Computed values

Cr1 F12 Pt1 Rb4 in R-3m, No. 166, lattice fixed to that of K4CrPtF12 by DFT-PBE → maximum local spin moment 1.600 μB
Li4TiO4 in Cmcm, -1% uniaxial strain along [001] by PBE+U (remark: doubtful) → hole eff. mass (directional harmonic avg.) 2.551 mₑ
C5 Ge3 Si8 in Cm, No. 8, +1.2% [001] uniaxial strain by DFT-PBEsol → calculated band gap 0.0 eV
hexagonal BaZrSe3 in P63/mmc by SCAN → calculated band gap 0.0 eV
La1 Lu1 O3 in P3m1, No. 156 by revPBE → calculated direct band gap 4.285 eV [observed: La1 Lu1 O3 (Pnma): optical gap 5.6 eV (at an unstated temperature, on a single crystal)]
Al1 N1 Ti2 in P63/mmc, No. 194 by DFT-PBE → volume per atom 13 Å3/atom
wurtzite AlN in P63mc, -4.5% uniaxial strain along [11-20] by MEAM (force field) → volume per atom 10 Å3/atom [observed: unstrained AlN (P63mc): volume 10.43 Å³/atom (diffraction)]
Cl1 Cu3 S3 Te1 in R3m, No. 160, (10-10)-plane biaxial strain: -2.4%, cell clamped out of plane by PBE+D3(BJ) → calculated band gap 0.7 eV